First-principles data

- gallium aluminum arsenide Ga3Al2As5 (Cm, #8): DFT (PBE) atomic volume 23.9 Å3/atom
- hafnium vanadium oxide HfVO4 (F222, #22): DFT (PBEsol) atomic volume 12.2 Å3/atom
- tantalum niobium nitride Ta2NbN3 (R32, #155): r²SCAN+D3(BJ)-ATM+SOC atomic volume 10.7 Å3/atom
- GeSi2N4 (I-42d, #122): SevenNet-l3i5 (machine-learned potential) atomic volume 10.3 Å3/atom
- Cd2MgZnS2Se2 (Fmm2, #42): PBE+U atomic volume 25.5 Å3/atom
- Ni6CuInAu4 (Pmm2): DFT (PBEsol) atomic volume 15.2 Å3/atom
- LaNi2B2C (I4/mmm, #139): DFT (PBE) atomic volume 11.8 Å3/atom
- TiSnSe4 (C2/m): PBE+D3(BJ) atomic volume 23.3 Å3/atom
- silver copper sulfide AgCuS (Cmcm, #63): DFT (PBE) atomic volume 19.3 Å3/atom [observed: volume 18.00 Å³/atom (diffraction)]
- Si3C (P-4m2, #115): PET-OMAD-S (machine-learned potential) atomic volume 14.6 Å3/atom
- nickel aluminum arsenide Ni2AlAs (Pmn21, #31): PET-OMat-S (machine-learned potential) atomic volume 13.4 Å3/atom
- Hf3S5Se (Cm): SevenNet-0+D3(BJ) (machine-learned potential) atomic volume 21.8 Å3/atom
- Zn5S2SeTe2 (Imm2, #44): DFT (PBE) atomic volume 24.3 Å3/atom
- FeCoNi (Imm2): SevenNet-0 (machine-learned potential) atomic volume 11.1 Å3/atom
- orthorhombic tridymite (SiO2) (C2221, #20): BKS (force field) atomic volume 14.8 Å3/atom [observed: volume 15.08 Å³/atom (diffraction)]
- Bi4O4TeSe (Cmmm, #65): SevenNet-0 (machine-learned potential) atomic volume 19.9 Å3/atom
- NaLaHfZrO6 (Cm, #8): MACE-MPA-0 (machine-learned potential) atomic volume 13.7 Å3/atom
- Nb3V (Fm-3m): DFT (PBE) atomic volume 17.0 Å3/atom
- PdNiGeSi (Pmn21): PET-OMat-S (machine-learned potential) atomic volume 14.4 Å3/atom
- scandium gallium aluminum oxide ScGaAl2O6 (Cm, #8): DFT (PBEsol) atomic volume 10.7 Å3/atom
- In4As2PSb (I-4, #82): GFN1-xTB (tight binding) atomic volume 29.1 Å3/atom
- Al3InP4 (P-43m): CHGNet 0.3.0 (machine-learned potential) atomic volume 21.9 Å3/atom
- ZrOS (P213, #198): DFT (PBE) atomic volume 15.8 Å3/atom [observed: volume 15.40 Å³/atom (diffraction)]
- intermetallic Pt3Au (Pm-3m, #221): DFT (PBE) atomic volume 16.1 Å3/atom
- AuBiAsCl (R3m, #160): PBE+D3(BJ) atomic volume 25.0 Å3/atom
- Bi-I: WC atomic volume 35.0 Å3/atom [observed: volume 35.38 Å³/atom (diffraction)]
- 1T-SnSe2 (P-3m1): DFT-LDA atomic volume 24.7 Å3/atom [observed: volume 25.74 Å³/atom (diffraction)]
- scandium indium nitride Sc4InN5 (I4/mmm, #139): DFT (PBEsol) atomic volume 11.5 Å3/atom
- copper oxide CuO (P42/mmc, #131): MACE-MPA-0 (machine-learned potential) atomic volume 11.2 Å3/atom [observed: CuO (C2/c): volume 9.85 Å³/atom (diffraction)]
- intermetallic TiNbRu2 (P4/mmm, #123): DFT (PBEsol) atomic volume 14.7 Å3/atom
- face-centered cubic Pd: DFT-LDA atomic volume 14.1 Å3/atom [observed: volume 14.71 Å³/atom (diffraction)]
- gallium indium nitride Ga3InN4 (Cm, #8): GFN1-xTB (tight binding) atomic volume 13.9 Å3/atom